DFT results

## CaCu5-type LaNi5 [P6/mmm]
DFT (r2SCAN) results
volume: 14.0 Å³ per atom
measured: volume 14.46 Å³/atom (diffraction)

## lanthanum cobalt oxide LaCoO3 [Pnma, no. 62]
hybrid DFT (HSE06) results
volume: 10.9 Å³ per atom
measured: LaCoO3 (Pm-3m): volume 11.15 Å³/atom (diffraction)

## lithium nickel hafnium oxide Li2NiHfO4 [P4122, no. 91]
r2SCAN+U results
volume: 9.7 Å³ per atom

## AgBe7S16TlZn7 [Cm, no. 8]
r2SCANh results
volume: 17.9 Å³ per atom